SnSi6C3 in R3m was studied in HSE06 hybrid DFT, where its density of states within about 0.2 eV of the Fermi level equals 0.127 states/eV per atom.
K2PdF3Cl in Amm2, no. 38 was studied in LMBJ, where its calculated smallest direct gap equals 2.666 eV.
33R-SiC in R3m (at 8 GPa) was studied in r2SCAN meta-GGA, where its volume equals 10 Å³ per atom. Measurements on SiC (P3m1) at ambient pressure find a volume of 10.33 Å³/atom (diffraction).
aluminum niobate in Cmcm, no. 63 was studied in r2SCAN meta-GGA, where its volume equals 12 Å³ per atom.
BaLaO6I in P312, no. 149 was studied in SevenNet-0 (machine-learned potential), where its elastic constant C44 equals 26.15 GPa, its Poisson's ratio (Hill average) equals 0.320, its longitudinal speed of sound in a polycrystal equals 4.505 km/s, its transverse speed of sound in a polycrystal equals 2.316 km/s and its elastic Debye temperature equals 293.0 K.
Within DFT (PBEsol), Co3Cu in P-6m2, no. 187 is found to have an orbital moment of the most magnetic element of 0.071 μB.
Within DFT (PBEsol), Li2CdSnS4 in I-42m, no. 121 is found to have a lowest optical phonon at the zone centre (negative if imaginary) of 70.44 cm⁻¹.
Within vdW-DF2, Nb4TiC3 in P63/mmc, no. 194 (at 16 GPa) is found to have a density of states within about 0.4 eV of the Fermi level of 0.655 states/eV per atom.